Relaxed structures from a DFT study of Br on N's site in BN (P63/mmc)

They can include metastable forms and reference structures, such as a clean host or a free molecule. Learned potentials proposed many of the starting structures, and made any amorphous part.

A periodic cell (B48BrN47, charge -4), relaxed in r2SCAN+rVV10 with forces of up to 0.20 eV/Å left:
96
Lattice="3.7508 -6.4965 6.5286 -7.5016 0 6.5286 -5.001 -8.662 0" pbc="T T T"
N -3.723 -7.962 1.162
B -5.002 -7.194 1.346
B -3.756 -5.055 1.255
B -1.255 -0.71 1.327
N -2.502 -5.781 1.389
N -0.003 -1.437 1.443
B -2.493 -2.895 1.494
N -2.496 -1.45 1.465
B -1.247 -5.071 1.569
N -1.248 -3.614 1.551
B 0.004 -2.881 1.585
Br -5.024 -6.894 3.461
B -3.75 -12.221 4.798
N -2.499 -11.506 4.765
N 0.026 -7.177 4.82
B 0.02 -5.727 4.817
N 1.267 -5.006 4.76
N -4.987 -11.482 4.891
B -2.501 -10.059 4.899
N -1.24 -9.346 4.85
B -1.229 -7.891 4.935
N -1.202 -5.003 4.915
B -1.237 -3.563 4.931
B -5.005 -1.478 4.95
B -7.499 -10.086 5.03
N -8.768 -9.378 4.966
B -8.773 -7.924 4.96
N -2.489 -2.859 4.995
B -4.996 -10.032 5.079
N -3.719 -9.342 5.123
N -5.009 -2.904 5.121
N -6.269 -9.346 5.17
N -7.584 -7.197 5.196
N -2.419 -7.182 5.182
B -7.533 -5.72 5.192
B -2.471 -5.706 5.204
B -6.284 -3.669 5.179
B -3.735 -3.668 5.208
B -6.318 -7.875 5.429
B -3.676 -7.875 5.413
N -6.396 -5.01 5.505
N -3.635 -5.025 5.471
B -4.993 -7.263 6.179
N -1.247 -12.224 7.512
N -2.528 -14.453 7.648
B -3.752 -13.727 7.845
B -2.48 -11.544 7.828
N -3.745 -12.274 7.906
B -11.246 -9.375 7.923
B -10.006 -7.237 7.921
B -5 -7.208 7.886
N 0.01 -10.111 7.963
N -0.002 -5.782 8.032
B -4.991 -11.552 8.105
N -10.01 -10.105 8.131
N -2.483 -10.123 8.095
B -1.239 -9.396 8.1
B 0.004 -7.227 8.081
N -6.249 -12.279 8.165
B -7.507 -11.555 8.241
N -4.995 -10.116 8.22
B -8.759 -9.387 8.194
N -1.228 -7.956 8.222
N -8.772 -7.947 8.175
B -1.262 -5.067 8.156
B -5.007 -2.887 8.226
N -7.512 -10.115 8.272
B -6.257 -9.375 8.304
B -3.73 -9.382 8.261
B -7.502 -7.238 8.283
B -2.503 -7.244 8.309
N -7.514 -5.784 8.259
N -2.497 -5.787 8.28
B -6.239 -5.057 8.253
B -3.774 -5.061 8.272
N -6.261 -3.595 8.26
N -3.753 -3.602 8.29
N -6.282 -7.964 8.377
N -3.717 -7.971 8.386
N -5.006 -5.75 8.366
N -8.748 -13.691 11.249
B -4.994 -5.748 11.248
B -7.506 -14.432 11.298
N -6.271 -13.7 11.314
B -6.265 -12.251 11.293
B -8.757 -12.245 11.27
N -7.513 -11.519 11.25
B -7.504 -10.074 11.298
B -5.009 -10.087 11.349
N -6.259 -9.351 11.304
B -6.24 -7.905 11.279
B -3.751 -7.937 11.31
N -4.993 -7.192 11.278
N -2.499 -7.216 11.345
N -5.042 -11.526 11.363
N -3.768 -9.367 11.407

A periodic cell (B48BrN47, charge -3, atomic moments summing to 0.7 μB), relaxed in r2SCAN+rVV10 with forces of up to 0.17 eV/Å left:
96
Lattice="3.7508 -6.4965 6.5286 -7.5016 0 6.5286 -5.001 -8.662 0" pbc="T T T"
N -3.727 -7.96 1.171
B -4.999 -7.214 1.231
B -3.754 -5.058 1.282
B -1.252 -0.717 1.341
N -2.504 -5.782 1.411
N -3.744 -3.618 1.452
B -2.495 -2.896 1.514
N -2.496 -1.45 1.483
N -0.002 -1.439 1.456
B -1.252 -5.067 1.584
N -1.249 -3.615 1.57
B 0.003 -2.882 1.596
Br -5.048 -6.858 3.549
N 1.268 -5.001 4.749
B -3.751 -12.212 4.801
N -2.496 -11.505 4.769
N -1.235 -9.348 4.847
N 0.037 -7.175 4.804
B 0.024 -5.725 4.812
N -4.988 -11.471 4.908
B -2.497 -10.057 4.908
B -1.206 -7.896 4.936
N -1.199 -5 4.926
N -8.774 -9.392 4.998
B -8.792 -7.938 4.994
B -1.235 -3.558 4.955
N -2.492 -2.867 5.04
B -5.009 -1.492 4.969
B -7.502 -10.09 5.074
B -4.992 -10.019 5.103
N -3.712 -9.327 5.144
N -6.27 -9.339 5.217
N -2.386 -7.182 5.208
B -7.555 -5.729 5.232
B -2.452 -5.711 5.231
B -6.284 -3.683 5.206
B -3.739 -3.68 5.249
N -5.011 -2.922 5.151
N -7.617 -7.203 5.262
B -6.349 -7.868 5.446
B -3.643 -7.859 5.402
N -3.628 -5.047 5.525
N -6.408 -5.028 5.552
B -4.987 -7.095 5.959
N -1.246 -12.243 7.546
N -2.521 -14.455 7.647
B -2.486 -11.551 7.833
B -3.75 -13.728 7.852
N -3.746 -12.278 7.909
B -11.247 -9.378 7.939
B -10.006 -7.233 7.935
B -5.002 -7.202 7.973
N 0.004 -5.782 8.046
B -4.991 -11.556 8.1
N -10.01 -10.102 8.148
N -2.487 -10.124 8.071
B -1.242 -9.396 8.088
B 0.005 -7.227 8.087
N -6.246 -12.279 8.171
B -7.504 -11.554 8.237
N -4.995 -10.116 8.187
B -8.759 -9.385 8.196
B -6.253 -9.38 8.246
B -3.737 -9.388 8.191
N -1.234 -7.955 8.202
N -8.771 -7.945 8.179
B -7.508 -7.228 8.243
B -6.247 -5.052 8.215
B -3.762 -5.056 8.232
B -1.254 -5.065 8.163
B -5.006 -2.886 8.226
N -7.507 -10.111 8.256
N -6.271 -7.955 8.272
N -3.73 -7.961 8.262
B -2.498 -7.234 8.25
N -7.514 -5.781 8.252
N -5.004 -5.756 8.306
N -2.494 -5.785 8.265
N -6.259 -3.596 8.251
N -3.751 -3.602 8.279
N -8.753 -13.697 11.235
N -7.513 -11.523 11.242
B -4.998 -5.751 11.24
B -7.51 -14.44 11.286
N -6.278 -13.709 11.316
B -6.27 -12.26 11.296
B -8.756 -12.247 11.256
B -7.502 -10.078 11.287
N -6.255 -9.355 11.286
B -3.748 -7.951 11.317
B -6.234 -7.909 11.272
N -4.987 -7.199 11.258
N -2.501 -7.228 11.344
N -5.047 -11.535 11.38
B -5.011 -10.097 11.351
N -3.765 -9.383 11.416

A periodic cell (B48BrN47, charge -4), relaxed in r2SCAN+rVV10 with forces of up to 0.19 eV/Å left:
96
Lattice="3.7508 -6.4965 6.5286 -7.5016 0 6.5286 -5.001 -8.662 0" pbc="T T T"
N -2.475 -5.813 1.033
B -5.02 -7.219 1.343
B -3.746 -5.064 1.305
B -2.52 -2.902 1.312
N -3.764 -7.945 1.397
N -1.264 -3.628 1.374
N -6.264 -7.958 1.46
N -2.505 -1.463 1.505
B -1.26 -0.735 1.525
B -3.764 -9.379 1.58
B -0.014 -2.911 1.55
N -0.012 -1.456 1.566
Br -3.604 -5.046 3.457
N -2.509 -11.516 4.804
B -8.84 -8.025 4.814
N -7.654 -7.302 4.771
N 1.28 -5.056 4.837
B -3.74 -12.254 4.854
N -4.969 -11.512 4.941
B -4.998 -10.034 4.949
B -2.545 -10.034 4.897
N -6.28 -9.387 4.912
N -1.26 -9.353 4.863
B -6.339 -7.912 4.918
B -7.525 -5.874 4.863
B -7.495 -10.135 5.01
N -8.797 -9.474 4.957
N -3.771 -9.27 5.011
N 0.032 -7.22 4.955
B 0.038 -5.767 4.999
B -1.251 -7.902 5.065
N -6.215 -5.32 5.083
B -6.178 -3.859 5.119
B -5.011 -1.58 5.058
B -3.807 -7.701 5.206
B -5.207 -6.869 5.162
B -1.195 -3.585 5.151
N -2.45 -2.883 5.23
N -1.148 -5.026 5.251
N -4.979 -3.013 5.322
N -2.425 -7.164 5.389
B -3.657 -3.667 5.549
B -2.397 -5.717 5.604
N -3.438 -4.92 6.238
N -0.012 -10.079 7.607
N -1.288 -12.297 7.663
B -10.005 -7.223 7.838
B -8.759 -5.086 7.828
B -3.726 -5.054 7.757
B -2.508 -11.576 7.9
B -1.24 -9.399 7.929
N -2.497 -10.13 8.002
B -5.011 -7.22 8.013
N -7.521 -5.794 8.044
B -3.76 -13.735 8.102
N -3.765 -12.291 8.057
B -3.748 -9.397 8.127
N -8.77 -7.951 8.055
B -7.508 -7.235 8.084
N -5.024 -5.789 8.115
B -6.245 -5.083 8.11
B -5.019 -11.569 8.174
N -10.025 -10.1 8.239
N -5.009 -10.125 8.174
B -8.769 -9.386 8.205
B -6.263 -9.388 8.22
N -6.272 -7.96 8.19
N -3.751 -7.969 8.198
N -1.242 -7.979 8.199
B -0.005 -7.244 8.159
N 0.003 -5.801 8.23
N -6.273 -3.62 8.187
N -6.266 -12.291 8.267
B -7.534 -11.561 8.298
N -7.518 -10.107 8.286
B -2.503 -7.239 8.252
N -2.488 -5.817 8.321
B -1.269 -5.089 8.289
N -3.773 -3.595 8.299
B -5.01 -2.898 8.261
B -7.542 -14.51 11.324
N -6.323 -13.775 11.299
N -8.77 -13.748 11.302
B -8.774 -12.28 11.29
B -6.285 -12.32 11.286
N -7.524 -11.563 11.265
N -5.027 -11.609 11.296
B -4.993 -10.176 11.342
B -7.524 -10.11 11.324
N -6.246 -9.418 11.316
B -4.995 -5.818 11.316
N -3.709 -9.521 11.446
B -3.733 -8.059 11.409
B -6.243 -7.972 11.367
N -4.979 -7.282 11.357
N -2.507 -7.313 11.438

A periodic cell (B48BrN47, charge -3, atomic moments summing to 0.5 μB), relaxed in r2SCAN+rVV10 with forces of up to 0.23 eV/Å left:
96
Lattice="3.7508 -6.4965 6.5286 -7.5016 0 6.5286 -5.001 -8.662 0" pbc="T T T"
N -2.474 -5.806 1.029
B -5.021 -7.22 1.281
B -3.752 -5.071 1.295
N -3.763 -7.945 1.356
N -1.264 -3.629 1.407
B -2.518 -2.902 1.351
B -3.763 -9.379 1.55
N -2.504 -1.461 1.523
B -1.259 -0.734 1.516
B -0.012 -2.911 1.553
N -0.011 -1.456 1.554
Br -3.688 -5.194 3.469
B -3.737 -12.247 4.842
N -2.506 -11.507 4.799
B -8.852 -8.031 4.8
B -6.363 -7.918 4.848
N -7.657 -7.306 4.759
N 1.277 -5.05 4.832
N -4.967 -11.499 4.914
B -4.998 -10.025 4.919
B -2.532 -10.031 4.905
N -8.798 -9.476 4.921
N -6.285 -9.379 4.852
N -1.252 -9.351 4.894
B -7.534 -5.876 4.876
B -7.505 -10.14 4.955
N -3.768 -9.253 5.011
N 0.034 -7.218 4.974
B 0.037 -5.764 4.994
B -5.014 -1.583 5.034
B -1.238 -7.906 5.098
B -5.221 -6.819 5.112
N -6.215 -5.342 5.105
B -6.174 -3.864 5.128
B -1.196 -3.579 5.107
B -3.768 -7.715 5.25
N -1.155 -5.018 5.222
N -2.458 -2.891 5.165
N -4.978 -3.018 5.299
N -2.42 -7.165 5.435
B -3.658 -3.665 5.532
B -2.391 -5.702 5.615
N -3.435 -4.908 6.239
N -1.293 -12.295 7.605
N -0.01 -10.082 7.668
B -10.002 -7.22 7.814
B -8.761 -5.083 7.845
B -3.719 -5.05 7.767
B -2.509 -11.573 7.869
N -2.512 -14.452 7.965
N -3.765 -12.289 8.032
N -2.502 -10.127 8.004
B -1.242 -9.399 7.96
N -8.768 -7.95 8.038
B -3.76 -13.733 8.079
B -7.512 -7.23 8.099
N -7.52 -5.792 8.061
N -5.019 -5.793 8.136
B -6.248 -5.081 8.122
B -5.018 -11.57 8.167
N -10.023 -10.098 8.218
N -5.011 -10.123 8.185
B -8.767 -9.385 8.189
B -6.261 -9.389 8.233
B -3.751 -9.399 8.153
N -6.267 -7.952 8.222
N -3.754 -7.965 8.247
N -1.243 -7.976 8.219
B -5.007 -7.214 8.177
B -0.003 -7.242 8.172
N 0.004 -5.797 8.23
N -6.269 -3.622 8.174
N -6.264 -12.288 8.261
B -7.532 -11.561 8.296
N -7.515 -10.106 8.277
B -2.497 -7.234 8.278
N -2.487 -5.813 8.326
B -1.265 -5.086 8.289
N -3.772 -3.594 8.301
B -5.007 -2.896 8.251
B -7.545 -14.513 11.319
N -6.326 -13.776 11.3
N -8.77 -13.746 11.297
B -8.771 -12.278 11.29
B -6.284 -12.321 11.295
N -7.521 -11.563 11.272
N -5.025 -11.61 11.314
B -7.513 -10.113 11.345
N -6.239 -9.418 11.343
B -4.995 -5.813 11.321
B -4.988 -10.178 11.365
B -3.733 -8.061 11.418
B -6.239 -7.973 11.391
N -4.978 -7.28 11.367
N -2.507 -7.317 11.428
N -3.7 -9.527 11.463

A periodic cell (B48BrN47, charge -3, net moment 1 μB), relaxed in HSE06 with forces of up to 0.12 eV/Å left:
96
Lattice="3.7508 -6.4965 6.5286 -7.5016 0 6.5286 -5.001 -8.662 0" pbc="T T T"
N -2.476 -5.808 1.093
B -5.02 -7.221 1.328
N -3.763 -7.946 1.392
B -3.752 -5.071 1.367
N -1.263 -3.628 1.421
B -2.518 -2.902 1.372
N -6.263 -7.956 1.465
B -0.011 -2.911 1.547
N -2.504 -1.46 1.525
B -1.258 -0.735 1.527
B -3.763 -9.381 1.556
N -0.01 -1.457 1.556
Br -3.692 -5.169 3.474
N -2.505 -11.508 4.819
B -8.854 -8.032 4.823
N -7.659 -7.307 4.796
N 1.279 -5.049 4.847
B -3.736 -12.246 4.859
N -4.966 -11.497 4.93
B -4.996 -10.024 4.932
B -2.53 -10.032 4.911
N -8.798 -9.477 4.932
N -6.284 -9.376 4.885
N -1.249 -9.354 4.903
B -6.367 -7.918 4.871
B -7.534 -5.875 4.89
B -7.503 -10.138 4.969
N -3.764 -9.253 5.002
N 0.037 -7.218 4.971
B 0.039 -5.764 4.992
B -5.015 -1.583 5.028
B -1.234 -7.907 5.085
B -5.221 -6.812 5.098
N -6.217 -5.336 5.088
B -6.178 -3.862 5.111
B -1.195 -3.579 5.105
B -3.763 -7.72 5.226
N -1.155 -5.019 5.203
N -2.457 -2.89 5.155
N -4.98 -3.019 5.272
N -2.42 -7.166 5.392
B -3.66 -3.671 5.492
B -2.397 -5.703 5.571
N -3.444 -4.917 6.199
N -1.292 -12.297 7.67
N -0.01 -10.084 7.717
B -3.719 -5.05 7.72
B -2.509 -11.574 7.903
B -10.002 -7.222 7.851
B -8.761 -5.083 7.868
N -2.504 -10.127 8.013
B -1.245 -9.398 7.967
N -8.766 -7.952 8.049
B -3.76 -13.733 8.093
N -3.765 -12.288 8.05
B -3.752 -9.398 8.14
B -7.511 -7.231 8.094
B -5.009 -7.214 8.136
N -7.517 -5.792 8.055
N -5.017 -5.794 8.089
B -6.246 -5.082 8.094
N -6.268 -3.623 8.147
N -6.264 -12.288 8.237
B -5.018 -11.569 8.163
N -10.021 -10.101 8.199
N -5.011 -10.123 8.179
B -8.766 -9.388 8.178
B -6.262 -9.39 8.217
N -6.266 -7.953 8.201
N -3.756 -7.963 8.207
N -1.246 -7.971 8.186
B -2.5 -7.231 8.232
B -0.005 -7.24 8.157
N 0.003 -5.796 8.216
N -3.77 -3.594 8.246
B -5.006 -2.898 8.213
B -7.531 -11.562 8.26
N -7.514 -10.108 8.258
N -2.488 -5.811 8.271
B -1.266 -5.085 8.255
B -7.546 -14.512 11.335
N -6.326 -13.777 11.319
N -8.77 -13.746 11.317
B -8.77 -12.278 11.314
B -6.284 -12.322 11.316
N -7.52 -11.564 11.297
N -5.027 -11.612 11.336
B -4.995 -5.814 11.336
B -4.989 -10.178 11.376
B -7.512 -10.114 11.361
N -6.24 -9.418 11.356
B -3.733 -8.062 11.418
B -6.237 -7.973 11.397
N -4.976 -7.281 11.372
N -2.508 -7.316 11.428
N -3.702 -9.527 11.46

A periodic cell (B48BrN47, charge -4), relaxed in HSE06 with forces of up to 0.17 eV/Å left:
96
Lattice="3.7508 -6.4965 6.5286 -7.5016 0 6.5286 -5.001 -8.662 0" pbc="T T T"
N -3.724 -7.962 1.229
B -3.757 -5.054 1.293
B -5.002 -7.196 1.42
N -2.503 -5.782 1.419
B -1.255 -0.712 1.375
N -3.741 -3.614 1.452
B -2.494 -2.895 1.51
N -2.498 -1.451 1.488
N -0.003 -1.44 1.474
B -1.247 -5.071 1.572
N -1.248 -3.616 1.558
B 0.003 -2.883 1.589
Br -5.01 -6.889 3.481
B -3.748 -12.221 4.809
N -2.497 -11.507 4.782
N 0.027 -7.177 4.828
B 0.022 -5.727 4.827
N 1.268 -5.006 4.777
N -4.986 -11.484 4.884
B -2.5 -10.059 4.892
N -8.768 -9.379 4.949
N -1.239 -9.346 4.853
B -1.227 -7.891 4.929
N -1.198 -5.003 4.915
B -1.237 -3.562 4.92
B -5.005 -1.478 4.943
B -7.498 -10.086 4.995
B -4.996 -10.033 5.042
B -8.775 -7.925 4.953
N -2.489 -2.857 4.968
N -6.269 -9.345 5.115
N -3.72 -9.339 5.08
N -5.008 -2.904 5.097
N -7.584 -7.199 5.166
N -2.418 -7.181 5.157
B -7.534 -5.72 5.175
B -2.47 -5.703 5.186
B -6.284 -3.669 5.158
B -3.731 -3.666 5.179
B -6.317 -7.881 5.376
B -3.679 -7.875 5.364
N -3.632 -5.02 5.436
N -6.391 -5.014 5.458
B -4.996 -7.279 6.16
N -1.247 -12.228 7.578
N -2.529 -14.455 7.728
B -3.753 -13.727 7.891
N -3.745 -12.275 7.938
B -2.482 -11.544 7.857
B -5.001 -7.206 7.862
B -11.246 -9.376 7.957
B -10.005 -7.237 7.95
B -4.992 -11.551 8.11
N -10.008 -10.107 8.131
N -2.486 -10.119 8.091
B -1.241 -9.395 8.1
B 0.002 -7.228 8.092
N -0.003 -5.783 8.051
N -6.249 -12.279 8.165
B -7.507 -11.555 8.229
N -4.995 -10.115 8.205
B -8.758 -9.388 8.187
B -3.733 -9.378 8.241
N -1.233 -7.955 8.209
N -8.767 -7.948 8.168
N -7.511 -5.784 8.234
B -6.237 -5.057 8.223
B -3.773 -5.06 8.242
B -1.262 -5.067 8.155
N -6.26 -3.596 8.238
B -5.005 -2.889 8.209
N -7.51 -10.116 8.258
B -6.257 -9.373 8.284
N -6.277 -7.962 8.345
N -3.722 -7.967 8.349
B -7.498 -7.238 8.259
B -2.506 -7.243 8.282
N -2.498 -5.786 8.258
N -5.005 -5.748 8.325
N -3.753 -3.602 8.269
B -7.508 -14.431 11.318
N -8.75 -13.691 11.273
N -6.275 -13.699 11.338
B -6.269 -12.25 11.318
B -8.757 -12.246 11.291
N -7.515 -11.519 11.275
B -7.505 -10.073 11.312
N -6.259 -9.351 11.315
B -6.24 -7.904 11.295
B -3.752 -7.936 11.327
N -4.994 -7.19 11.297
B -4.994 -5.747 11.273
N -5.048 -11.525 11.383
B -5.01 -10.086 11.363
N -3.769 -9.365 11.413
N -2.501 -7.215 11.36

A periodic cell (B48BrN47, charge -3, net moment 1 μB), relaxed in DD-RSH-CAM with forces of up to 0.21 eV/Å left:
96
Lattice="3.7508 -6.4965 6.5286 -7.5016 0 6.5286 -5.001 -8.662 0" pbc="T T T"
N -2.475 -5.811 1.104
B -5.024 -7.223 1.337
N -3.765 -7.945 1.4
B -3.753 -5.073 1.366
N -1.263 -3.632 1.417
B -2.517 -2.904 1.365
B -3.764 -9.382 1.548
N -6.266 -7.959 1.469
B -0.01 -2.913 1.535
N -2.504 -1.462 1.516
N -0.011 -1.459 1.55
B -1.259 -0.738 1.521
Br -3.703 -5.163 3.48
N -2.502 -11.507 4.834
B -8.857 -8.033 4.841
N -7.667 -7.305 4.821
B -3.73 -12.248 4.875
N -4.961 -11.501 4.945
B -4.993 -10.029 4.95
B -2.527 -10.032 4.922
N -8.803 -9.478 4.945
N -6.284 -9.388 4.905
N -1.248 -9.354 4.909
B -6.385 -7.931 4.893
B -7.541 -5.873 4.904
N 1.285 -5.05 4.863
B -7.508 -10.138 4.989
N -3.762 -9.257 5.011
N 0.039 -7.218 4.974
B 0.046 -5.764 5.003
B -5.019 -1.583 5.037
B -1.229 -7.907 5.085
B -5.23 -6.829 5.1
N -6.228 -5.327 5.087
B -6.184 -3.856 5.105
B -1.19 -3.579 5.119
B -3.753 -7.722 5.2
N -1.147 -5.019 5.208
N -2.45 -2.889 5.167
N -4.983 -3.019 5.27
N -2.417 -7.167 5.375
B -3.659 -3.664 5.49
B -2.389 -5.706 5.561
N -3.437 -4.917 6.18
N -1.296 -12.3 7.685
N -0.009 -10.086 7.713
B -3.714 -5.046 7.696
B -2.513 -11.575 7.909
B -10.003 -7.224 7.859
B -8.759 -5.087 7.866
N -2.504 -10.127 8.01
B -1.244 -9.399 7.956
N -8.764 -7.95 8.048
N -7.513 -5.793 8.047
B -3.762 -13.733 8.09
N -3.77 -12.289 8.054
B -3.751 -9.396 8.13
B -7.508 -7.231 8.085
B -5.008 -7.211 8.123
B -0.004 -7.241 8.141
N -5.011 -5.792 8.075
B -6.241 -5.084 8.077
N -6.266 -3.625 8.13
N -6.267 -12.287 8.226
B -7.532 -11.557 8.245
B -5.021 -11.567 8.159
N -10.023 -10.101 8.185
N -7.516 -10.103 8.245
N -5.01 -10.12 8.172
B -8.768 -9.387 8.168
B -6.262 -9.389 8.209
N -6.264 -7.953 8.191
N -3.754 -7.96 8.188
N -1.244 -7.971 8.165
B -2.497 -7.23 8.209
N -2.485 -5.811 8.249
N 0.002 -5.798 8.204
B -1.266 -5.084 8.239
N -3.769 -3.591 8.226
B -5.005 -2.897 8.192
B -7.544 -14.51 11.346
N -6.326 -13.776 11.331
N -8.767 -13.743 11.332
B -8.769 -12.276 11.331
B -6.287 -12.32 11.333
N -7.521 -11.563 11.308
N -5.032 -11.61 11.346
B -4.993 -10.176 11.383
B -7.511 -10.113 11.374
N -6.241 -9.416 11.363
B -3.733 -8.058 11.424
B -6.235 -7.971 11.404
N -4.976 -7.278 11.382
N -2.509 -7.313 11.436
B -4.989 -5.812 11.351
N -3.709 -9.522 11.463

A periodic cell (B48BrN47, charge -4), relaxed in DD-RSH-CAM with forces of up to 0.13 eV/Å left:
96
Lattice="3.7508 -6.4965 6.5286 -7.5016 0 6.5286 -5.001 -8.662 0" pbc="T T T"
N -3.724 -7.963 1.237
B -3.758 -5.055 1.307
B -5.001 -7.202 1.435
N -2.505 -5.784 1.424
B -1.256 -0.715 1.383
N -3.742 -3.613 1.453
B -2.495 -2.896 1.508
N -2.499 -1.452 1.491
N -0.002 -1.439 1.476
B -1.248 -5.071 1.565
N -1.248 -3.616 1.554
B 0.003 -2.883 1.58
Br -5.015 -6.867 3.499
B -3.743 -12.222 4.821
N -2.495 -11.507 4.795
N 0.031 -7.175 4.838
B 0.028 -5.727 4.84
N 1.273 -5.006 4.793
N -4.981 -11.489 4.891
B -2.497 -10.061 4.897
N -1.237 -9.349 4.859
B -1.221 -7.893 4.933
N -1.188 -5.001 4.924
B -1.233 -3.562 4.927
B -5.01 -1.478 4.946
B -7.5 -10.084 4.995
B -4.993 -10.04 5.037
N -8.773 -9.381 4.951
B -8.782 -7.928 4.959
N -2.482 -2.852 4.969
N -6.267 -9.353 5.104
N -3.719 -9.345 5.072
B -6.288 -3.665 5.142
N -5.009 -2.902 5.086
N -7.595 -7.196 5.158
N -2.407 -7.178 5.15
B -7.542 -5.716 5.165
B -2.462 -5.698 5.177
B -3.726 -3.657 5.163
B -3.663 -7.882 5.348
B -6.334 -7.891 5.362
N -6.399 -5.009 5.42
N -3.62 -5.008 5.404
B -4.997 -7.308 6.147
N -1.247 -12.233 7.6
N -2.529 -14.457 7.743
B -3.751 -13.728 7.903
N -3.745 -12.276 7.949
B -2.482 -11.546 7.87
B -5 -7.207 7.85
B -11.245 -9.376 7.958
B -10.005 -7.238 7.952
B -4.991 -11.55 8.112
N -10.006 -10.108 8.125
N -2.486 -10.119 8.084
B -1.242 -9.393 8.091
B 0.002 -7.227 8.088
N -0.003 -5.782 8.055
N -6.248 -12.278 8.165
B -7.506 -11.555 8.222
N -7.51 -10.116 8.249
N -4.996 -10.113 8.2
B -8.757 -9.388 8.178
B -3.731 -9.377 8.232
N -1.233 -7.954 8.194
N -8.765 -7.949 8.16
B -7.498 -7.239 8.247
N -7.511 -5.783 8.22
N -2.499 -5.785 8.247
B -6.238 -5.055 8.21
B -3.775 -5.06 8.232
B -1.262 -5.066 8.153
N -6.259 -3.595 8.222
B -5.004 -2.889 8.197
B -6.258 -9.372 8.277
N -6.279 -7.962 8.338
N -3.719 -7.967 8.338
B -2.506 -7.242 8.268
N -5.007 -5.746 8.309
N -3.752 -3.602 8.257
B -7.512 -14.433 11.334
N -8.75 -13.689 11.288
B -6.274 -12.25 11.336
B -8.758 -12.245 11.31
N -7.517 -11.519 11.291
B -7.505 -10.074 11.325
N -6.261 -9.351 11.329
B -6.24 -7.906 11.307
B -3.757 -7.933 11.337
N -4.997 -7.188 11.313
B -4.992 -5.746 11.29
N -6.281 -13.7 11.353
N -5.059 -11.521 11.398
B -5.013 -10.083 11.375
N -3.773 -9.36 11.42
N -2.505 -7.215 11.37
